DFT results

| formula | space group | case | theory | computed min. direct gap [eV] | expt. |
|---|---|---|---|---|---|
| ilmenite CdSnO3 | R-3 | (0001) surface, 15.0 Å film | DFT (PBEsol) | 1.423 | bulk CdSnO3 (ilmenite, R-3): band gap 3.07 eV |
| wurtzite GaP(10-10) slab | - | 13.3 Å thick film | HSE06@PBE | 2.215 | GaP (P63mc): band gap 2.19 eV (nanostructure, film, 10 K, photoluminescence excitation) |
| tetragonal Cs2TiBrICl4(100) slab | I4mm | 7.4 Å thick film | DFT (LDA) | 1.539 | - |
| Al2CTe | - | (11-20) thin film, thickness: approx. 7 Å, indexing: ordered cell, substitution: S for outermost Te | GLLB-SC | 2.655 | - |
| rhombohedral ordered Si0.5Ge0.5 | R-3m | - | PBE0@PBE | 1.959 | - |
| InN(11-20) slab | - | 7.1 Å thick film | DFT (PBEsol) | 0.666 | bulk InN (P63mc): band gap 0.7 eV (300 K, direct) |
| CsICl2 | R-3m | - | HSE06@PBE | 3.603 | - |
| monoclinic ordered Bi2Se0.5Te2.5 | P2/m | two-dimensional (2D) nanosheet, 2L | hybrid DFT (HSE06) | 0.885 | - |
| monoclinic ordered CdS0.25Se0.75(010) slab | Cm | 10.6 Å thick film | hybrid DFT (HSE06) | 2.424 | - |
| CdHgSTe | R3m | (11-20) surface, 4.4 Å film | hybrid DFT (HSE06) | 2.390 | - |
| GaAlN2 | P3m1 | - | vdW-DF | 3.055 | - |
| AlAs(110) slab | - | 4.1 Å thick film | HSE06@PBE | 2.842 | bulk AlAs (F-43m): smallest direct gap 3.02 eV |